Mg3Zr2Ga3 (space group No. 47) | rSCAN | density of states within about 0.4 eV of the Fermi level 0.330 states/eV per atom
MgCd2ZnO4 (space group No. 12), Cu atom occupying a Cd lattice site, substitution level 1/8 | r2SCANh | calculated widest gap near the Fermi level 1.812 eV | calculated gap between filled and empty levels 1.812 eV | net spin moment of the cell 1 μB | largest spin moment on one atom 0.713 μB
Cd2HgS2Se (space group No. 36) | MACE-MPA-0 (machine-learned potential) | formation energy -0.49 eV/atom
Pb2OClI (space group C2/m) | HISS | calculated widest gap near the Fermi level 3.129 eV | calculated gap between filled and empty levels 3.129 eV
TiNiGe2(101) surface (space group No. 129), slab thickness = 10.1 Å | HSE06 | work function 4.71 eV
BaAu3Ga2 (space group P6/mmm) | HSE06 | density of states within about 0.4 eV of the Fermi level 0.390 states/eV per atom
CdHg2Zn2Se5(010) surface (space group No. 44), slab thickness = 8.3 Å | PBEsol | surface energy 0.28 J/m2
Au3Ag (space group No. 65), neutral Au vacancy (next to 4 Ag and 8 Au), 32-site supercell | r2SCAN+SOC | density of states within about 0.4 eV of the Fermi level 0.272 states/eV per atom
chalcopyrite MgSiAs2, Fe atom occupying a Si lattice site, substitution level 1/8 | HSE06 | calculated widest gap near the Fermi level 1.045 eV | calculated gap between filled and empty levels 0.000 eV | net spin moment of the cell 4 μB | largest spin moment on one atom 3.547 μB [lab value: undoped MgSiAs2 (I-42d): band gap 1.83 eV]
D022 TaAl3, Pb atom occupying a Ta lattice site, substitution level 1/9 | r2SCAN | substitution energy 4.83 eV
Sc2Rh5CuB2 (space group P4/mbm), neutral Cu-on-Rh antisite (4-fold site), 40-atom cell | HSE06 | density of states within about 0.4 eV of the Fermi level 0.331 states/eV per atom
Pd3Se2 (space group Cmcm), Br substituting for Se (8-fold site), 1 in 12 | TM (remark: doubtful: it includes the strain energy of another functional's geometry) | substitution energy 0.49 eV